Computed values

Calculations on SnO in Cmce with rev-vdW-DF2 yield a calculated smallest direct gap of 1.669 eV. Experimentally, SnO (P4/nmm) has a smallest direct gap of 2.5 eV.
Calculations on Sr2ZrTiO6 in P4/mmm (ordered P4/mmm structure with 67% unlike-atom pairs) with PET-OMat-S (machine-learned potential) yield a volume of 13 Å³ per atom.
Calculations on Sc2O3 in R-3c with GGA-PBE yield a shear modulus (Hill average) of 81.81 GPa, a Young's modulus (Hill average) of 212.2 GPa, an elastic constant C11 of 307.8 GPa, an elastic constant C12 of 146.5 GPa and an elastic constant C13 of 107.6 GPa. Experimentally, Sc2O3 (Ia-3) has a shear modulus of 90.5 GPa (on a polycrystal) and a Young's modulus of 225 GPa (ceramic).
With GGA-PBE, we obtain for Hf5SiN8 in F-43m (remark: without LO-TO splitting) a highest zone-center phonon frequency of 822 cm⁻¹.
Calculations on WMoO6 in Amm2 (uniaxial strain ε = +3% along [010]) with r2SCAN meta-GGA (remark: doubtful) yield a hole mass (harmonic mean over directions) of 1.639 m_e.
With r2SCAN meta-GGA, we obtain for a sheet of CuAlPBr (+0.5% biaxial strain in its plane) (remark: doubtful) a work function of 4.6 eV.
Calculations on SnSiGe2O8 in C2/c with GGA-PBE yield a volume of 10 Å³ per atom.
With GGA-PBE, we obtain for HfGeSi2O8 in Pmmm (+3.6% uniaxial strain along [100]) a lattice constant a of 2.984 Å, a lattice constant b of 6.325 Å, a lattice constant c of 6.282 Å, a density of 6.096 g/cm³, a mean distance to the nearest neighbour of 1.870 Å and a shortest distance from Ge to its first shell of neighbours of 1.810 Å.
Calculations on NiAg in P-6m2 with MACE-MPA-0 (machine-learned potential) yield a formation energy of 0.3 eV per atom.
With r2SCAN meta-GGA, we obtain for Ag3Cu3Sn2 in Pmm2 ((001) biaxial strain, ε = +1%) a lattice constant a of 4.557 Å, a lattice constant b of 5.948 Å, a lattice constant c of 4.935 Å, a density of 9.331 g/cm³, a mean distance to the nearest neighbour of 2.768 Å and a shortest distance from Sn to its first shell of neighbours of 2.777 Å.
Calculations on GeSiN2O in Cc with GGA-PBEsol yield a mean electron effective mass of 0.43 electron masses.
Calculations on GeSi2N4 in Pm ((001) biaxial strain, ε = +3%) with HSE06@PBE yield a calculated band gap of 4.4 eV.
With RPBE, we obtain for Ta3NbO10 in Cm (+1.5% biaxial strain in (100), no Poisson relaxation) (remark: doubtful) a hole mass (harmonic mean over directions) of 2.186 m_e.
Calculations on NiCu2Ag in P4/mmm (at the lattice parameters of NiCu2Zn) with GGA-PBE yield a density of states within about 0.2 eV of the Fermi level of 0.501 states/eV per atom, a largest spin moment on one atom of 0.000 μB, a Drude plasma energy (mean over directions) of 6.202 eV, a Drude plasma energy (in the basal plane) of 6.159 eV, a Drude plasma energy (along c) of 6.287 eV and a resistivity times mean free path, ρλ (mean over directions) of 8.077 10⁻¹⁶ Ω m².
Calculations on Ni2Y in Fd-3m with r2SCAN meta-GGA yield a volume of 15 Å³ per atom. In experiments on it, the volume is 15.36 Å³/atom (diffraction).
Calculations on Tl2MnCoI6 in P-3m1 with GGA-PBE yield a net magnetic moment of 0.7 μB per atom.
Calculations on a nanosheet of P2Se3 (uniaxial ΔL/L_0 = +2% along the in-plane direction orthogonal to a shortest lattice vector) with GGA-PBEsol yield a mean electron effective mass of 0.88 electron masses.
With revTPSS, we obtain for Ta2NbN3 in P-6 (remark: doubtful: the average over energy may be far from the value at the Fermi level itself, and can even change the other way) a density of states within about 0.2 eV of the Fermi level of 0.102 states/eV per atom.
With GGA-PBE, we obtain for Sr2HfPbO6 in P4/mmm a formation energy of -2.5 eV per atom.
With DFT-LDA, we obtain for Cu2ZnSnSe4 in P4mm a calculated band gap of 0.0 eV. As measured, Cu2ZnSnSe4 (I-4) has a band gap of 1.0 eV (direct).
With GLLB-SC, we obtain for Cd5PbS6 in Cm (on the lattice of Cd5HgS6) (remark: doubtful) a hole mass (harmonic mean over directions) of 1.567 m_e.
With GGA-PBEsol, we obtain for SrSnZr2O6 in Pmm2 a calculated band gap of 2.8 eV.
With PW91, we obtain for ThCr2Si2-type BaRh2As2 (+2% strain along the [100] axis, no transverse cell relaxation) a density of states within about 0.2 eV of the Fermi level of 0.818 states/eV per atom, an energy relative to the unstrained cell of 3.821 meV/atom and a uniaxial stress, positive in tension of 2.514 GPa.
Calculations on MoSi2-type Au2Al in I4/mmm (pressure: 12 GPa) with SevenNet-0 (machine-learned potential) (remark: without LO-TO splitting) yield a highest zone-center phonon frequency of 217 cm⁻¹.
Calculations on HfTi3Si4 in Pmmm ((010) biaxial strain, ε = +0.5%) with GGA-PBEsol yield a density of states within about 0.2 eV of the Fermi level of 0.544 states/eV per atom and a mean in-plane stress, positive in tension of 1.099 GPa.
Calculations on TiWCo4 in F-43m with MACE-MPA-0 (machine-learned potential) yield a volume of 12 Å³ per atom.
With GGA-PBEsol, we obtain for Ca4HfN4 in P-1 ((100) biaxial strain, ε = -1%) a calculated band gap of 1.3 eV.
Calculations on NbC in P63mc with GGA-PBEsol yield a formation energy of 0.0 eV per atom. Experiment gives NbC (Fm-3m) a formation enthalpy of -141 kJ/mol.
Calculations on BaCd2P2 in P-3m1 with GW (G₀W₀@PBE) yield a calculated band gap of 1.1 eV. Experimentally, it has a band gap of 1.46 eV (powder, photoluminescence).
With GGA-PBE, we obtain for Al3NSb2 in P3m1 a volume of 23 Å³ per atom.
With HSE06 hybrid DFT, we obtain for TiSiC2 in P3m1 (+3% biaxial strain in (0001), no Poisson relaxation) a calculated smallest direct gap of 2.271 eV.
With revTPSS, we obtain for Ti3V2Si3 in P63/mcm ((10-10) biaxial strain, ε = +3%) a density of states within about 0.4 eV of the Fermi level of 0.694 states/eV per atom.